We ran SevenNet-0 (machine-learned potential) on Ir2Co5NiGe4 (#42) and found that its average volume per atom is 13 Å^3/atom.
When ordered Zn0.5Hg0.5Te (#156) is calculated with Stillinger-Weber (force field), the average volume per atom is 31 Å^3/atom.
When TiNi3 (P63/mmc) is measured, the volume is 11.67 Å³/atom (diffraction). When L12 TiNi3 is calculated with LDA, the average volume per atom is 11 Å^3/atom.
When In2AlNSb2 (P3m1) is calculated with MS0, the average volume per atom is 26 Å^3/atom.
We ran r²SCAN on SnGe4C (#119) (at 3 GPa) and found that its average volume per atom is 20 Å^3/atom.
In experiments on CaAl2Si2 (P-3m1), the volume is 21.11 Å³/atom (diffraction). We ran LDA on CaAl2Si2 (#194) and found that its average volume per atom is 20 Å^3/atom.
When Sn3S4Te2 (P3m1) is calculated with r2SCAN+rVV10, the average volume per atom is 26 Å^3/atom.
When wurtz-stannite Ag2CdSiS4 (+0.8% biaxial strain in the (010) plane) is calculated with PBEsol, the average volume per atom is 22 Å^3/atom.
When ScNi4In (#216) is calculated with HSE06, the average volume per atom is 13 Å^3/atom.
When K2Mg2SbP (P4mm) (1 + 1 superlattice) is calculated with AM05, the average volume per atom is 28 Å^3/atom.
We ran r²SCAN on Cs2BaPtO4 (I-4m2) and found that its average volume per atom is 20 Å^3/atom.
When ordered Co2Si0.5Ge0.5 (#123) is calculated with PET-OMat-S (machine-learned potential), the average volume per atom is 13 Å^3/atom.
We ran mBEEF on Ba2PtH4 (I4/mmm) and found that its average volume per atom is 18 Å^3/atom.
When TaAu3 (#123) is calculated with PET-OMat-S (machine-learned potential), the average volume per atom is 18 Å^3/atom.
We ran Stillinger-Weber (force field) on CdZn4S5 (R3m) and found that its average volume per atom is 21 Å^3/atom.
When CaScPt2Al (#119) is calculated with PBEsol, the average volume per atom is 20 Å^3/atom.